Cd$_3$Pd [Pm$\bar{3}$m], +3% uniaxial strain along [001] by PBEsol → mass density 10.18 g cm⁻³, nearest-neighbor distance averaged over all atoms 2.905 Å, min. Pd–1NN distance 2.905 Å, longest Pd bond length in the first coordination shell 2.969 Å, average transverse strain -1.252 %
F$_6$K$_2$PbSn [P4/mmm] by r2SCAN → heat of formation -2.56 eV/atom
Cd$_2$SeTe$_2$Zn [Imm2], +4.5% shear strain between [010] and [001] by LDA → CBM effective mass 0.06 m0
ordered Cd$_{0.5}$Hg$_{0.25}$Zn$_{0.25}$Te [P3m1] by Stillinger-Weber (force field) → bulk modulus B$_0$ 46 GPa
ZrPt2Se6 [P-3m1], +1% uniaxial strain along [1-100] by PBE+D3(BJ) → V/N 21.5 Å³/atom
B$_3$O$_6$Sm [C2/c] by PBE0 → magnetic moment 0.50 Bohr magnetons per atom
tetragonal P$_2$Zn$_3$ by PBEsol (remark: doubtful: the gap is so narrow that the bands may be inverted) → directional harmonic mean hole mass ⟨1/m$_h$*⟩⁻¹ 0.201 m0
α-quartz-type AsGaO$_4$, -2% biaxial strain in the (0001) plane by PBE → out-of-plane strain normal to (0001) 1.044 %
NiSi [Pmmn], -0.75% uniaxial strain along [100] by PET-OMat-S (machine-learned potential) → lowest q = 0 optical phonon frequency ν$_{opt}$ (minus sign if imaginary) 183.7 cm-1
Ge$_3$N$_8$Si$_2$Zr [C2], -1.5% biaxial strain in the (001) plane by PBEsol → calculated band gap E$_g$ 1.68 eV
Fe$_2$MnPd$_8$Pt [Pmm2], on the lattice of MnFe2PtNi8 by r2SCAN → magnetic moment 1.10 Bohr magnetons per atom
ordered Mg$_{0.75}$Zn$_{0.25}$Ge$_{0.5}$Si$_{0.5}$N$_2$ [P1] by r2SCAN → CBM effective mass 0.30 m0
CoGeNiSi [Pmmm], at 6 GPa by LDA → DOS within ~0.2 eV of E$_F$ 0.555 states/eV per atom, avg. Fermi velocity v$_F$ 4.747 10⁵ m/s
InTe [R3m] by HSE06@PBE → calculated direct gap E$_g$,dir 0.662 eV; vs observed: InTe (tetragonal TlSe-type, I4/mcm): band gap = 0.4 eV (77 K, scanning tunnelling spectroscopy)
OZr$_3$ [R32], +0.75% shear strain between [0001] and [1-100] by PBEsol → DOS within ~0.4 eV of E$_F$ 0.637 states/eV per atom, energy difference ΔE with respect to the unstrained lattice 0.240 meV atom⁻¹, stress in shear 0.570 GPa
HfZr3O8 [P-4m2], -1.6% biaxial strain in the (001) plane by PBE → V/N 11.1 Å³/atom
CHf$_2$N$_2$V [P3m1] by PET-OMAD-S (machine-learned potential) (remark: without LO-TO splitting) → highest optical phonon frequency at Γ 641 cm-1
Ge$_3$HfSi$_2$ [I$\bar{4}$m2] by PBEsol → lowest q = 0 optical phonon frequency ν$_{opt}$ (minus sign if imaginary) -31.98 cm-1
alpha-N$_4$Si$_3$ [P31c], -1.5% biaxial strain in the (11-20) plane by PBEsol → energy difference ΔE with respect to the unstrained lattice 6.893 meV atom⁻¹, average in-plane normal stress (+ tensile, − compressive) -6.977 GPa
ordered TiCoGe$_{0.5}$Si$_{0.5}$ [Pmn2$_1$] by SevenNet-0 (machine-learned potential) (remark: without LO-TO splitting) → highest optical phonon frequency at Γ 379 cm-1
BiMnO$_3$ [R3c] by rev-vdW-DF2 (remark: doubtful) → DOS within ~0.2 eV of E$_F$ 0.141 states/eV per atom
Ta5VC6 [P-3m1], +1.5% uniaxial strain along [11-20] by PBE → DOS within ~0.4 eV of E$_F$ 0.372 states/eV per atom, energy difference ΔE with respect to the unstrained lattice 3.300 meV atom⁻¹, uniaxial stress (+ tensile, − compressive) 6.928 GPa
Al$_3$NiPdY [P6$_3$/mmc] by PBEsol → mass density 5.648 g cm⁻³, nearest-neighbor distance averaged over all atoms 2.628 Å, unit-cell edge length a 5.285 Å, lattice parameter c 8.143 Å, mean Y-site bond distance (CN = 18) 3.241 Å
Cd4ZnO5 [I4/m] by MACE-MPA-0 (machine-learned potential) → lowest q = 0 optical phonon frequency ν$_{opt}$ (minus sign if imaginary) -74.36 cm-1
CHfNTi [Pm], -0.8% uniaxial strain along [001] by PBEsol → V/N 10.7 Å³/atom
ZnIn2TiN4 [P-6m2] by PBEsol → CBM effective mass 0.09 m0
ordered Sn$_{0.125}$Si$_{0.875}$ [P$\bar{4}$3m], +0.5% uniaxial strain along [110] by GFN1-xTB (tight binding) → V/N 23.0 Å³/atom
ordered W$_{0.5}$Mo$_{0.5}$SSe [P$\bar{6}$m2] by SevenNet-l3i5+D3(BJ) (machine-learned potential) → lowest q = 0 optical phonon frequency ν$_{opt}$ (minus sign if imaginary) 18.81 cm-1
ordered Si$_{0.375}$Ge$_{0.625}$ [P$\bar{4}$3m], -0.5% biaxial strain in the (001) plane by CHGNet 0.3.0 (machine-learned potential) → lowest q = 0 optical phonon frequency ν$_{opt}$ (minus sign if imaginary) 42.09 cm-1
CrVO4-type FeO$_4$P, spins alternating (001) planes by r2SCAN → calculated direct gap E$_g$,dir 1.454 eV
B2 CuTi [Pm$\bar{3}$m] by r2SCAN → DOS within ~0.2 eV of E$_F$ 0.501 states/eV per atom, avg. Fermi velocity v$_F$ 3.993 10⁵ m/s, spin polarization near E$_F$ -18.21 %, maximum site-projected spin moment 0.673 Bohr magnetons
Li$_2$O [Pn$\bar{3}$m] by HSEsol → calculated direct gap E$_g$,dir 4.652 eV